Calculated properties

NaSi2BO6 in C2 / DD-r2SCANH / DD-r²SCANH direct–fundamental gap difference Eg,dir − Eg 0.00 eV
1T-hafnium diselenide in P-3m1 / HSE06 / calculated lowest direct bandgap 2.25 eV; vs experiment: smallest direct gap = 2.02 eV (1T, reflectivity)
Sr2BC2N2(CN) in Cm / GGA-PBEsol / calculated lowest direct bandgap 1.31 eV
LuYCl6 in R3 / r2SCAN with spin-orbit coupling / r2SCAN spin splitting at the valence band maximum 0.000 meV / r2SCAN Rashba coefficient αR at the valence band maximum 0.01 eV Å / conduction-band-edge spin splitting calculated with r²SCAN 2 meV / αR (CBM, r2SCAN) 0.02 eV Å / ΔE_valley (VBM, r2SCAN) 0.000 meV
Tl2HgBr4 in Pbam / r2SCAN+rVV10 / formation enthalpy -0.8 eV atom⁻¹
triplite (manganese(II) phosphate fluoride) / r2SCAN+rVV10 / formation enthalpy -2.5 eV atom⁻¹
Cs5Cd2Tl10 in C2/m / r²SCAN / formation enthalpy -0.2 eV atom⁻¹
Ac7CoN2 in P-3m1 / r²SCAN / maximum magnetic moment on an individual atom 1.66 μB / μ_0M_s 0.05 T / modulus of the electron spin polarization P(EF) 7 % / energetic preference for ferromagnetism over the lowest-lying alternative ordering 30 meV per magnetic atom
RbBeSb in C2/m / r2SCAN+rVV10 / compression modulus 23 GPa
potassium scandium tungstate in P-3m1 / HSE06 / net magnetic moment μ 0.0 μ_B/atom
KNaPbCl6 in P2_1 / r2SCAN+rVV10 / net magnetic moment μ 0.0 μ_B/atom
barium tungstate in I-42m / r²SCAN / formation enthalpy -2.8 eV atom⁻¹; vs experiment: BaWO4 (I41/a): formation enthalpy = -407 kcal/mol, or -2.94 eV/atom (298 K)
Sr2Co2O5 in I-42m / r2SCAN+U / mean atomic volume 14 A^3/atom; vs experiment: Sr2Co2O5 (Ima2): volume = 13.36 Å³/atom (diffraction)
Ag2RhO2(AsO4) in P-1 / r²SCAN / net magnetic moment μ 0.0 μ_B/atom
YNi2BP2 in I4/mmm / r²SCAN / net magnetic moment μ 0.0 μ_B/atom
CrAl in Pm-3m / r²SCAN / D_calc 4.51 g/cc / atomization energy per atom 3.77 eV atom⁻¹ / electronic density of states at the Fermi level N(EF) 0.34 per eV per atom
ilmenite-type MgGeO3 in R-3 / r²SCAN / D_calc 4.96 g/cc / ΔE vs. competing phases 9 meV atom⁻¹ / atomization energy per atom 5.16 eV atom⁻¹; vs experiment: density = 4.97 g/cm³ (ilmenite)
FeGa2O4 in I4_1/amd / r2SCAN+rVV10 / maximum magnetic moment on an individual atom 3.26 μB / μ_0M_s 0.00 T / energetic preference for ferromagnetism over the lowest-lying alternative ordering -21 meV per magnetic atom
Tl2ThCl6 in Fd-3m / GGA-PBE / net magnetic moment μ 0.0 μ_B/atom
SrSiOS2 in P2_1/c / r²SCAN / mean atomic volume 24 A^3/atom
S2O3F4 in P1 / r2SCAN+D3 / D_calc 2.54 g/cc
Lu2RhZn in Fm-3m / GGA-PBE / calculated bandgap 0.0 eV
NaCuS in P6_3/mmc / DD-r2SCANH with spin-orbit coupling / DD-r²SCANH direct–fundamental gap difference Eg,dir − Eg 0.00 eV
ScCrV2O6 in R3, start: r²SCAN / DFT (r2SCAN) / band gap of the r2SCAN starting point for G0W0 0.67 eV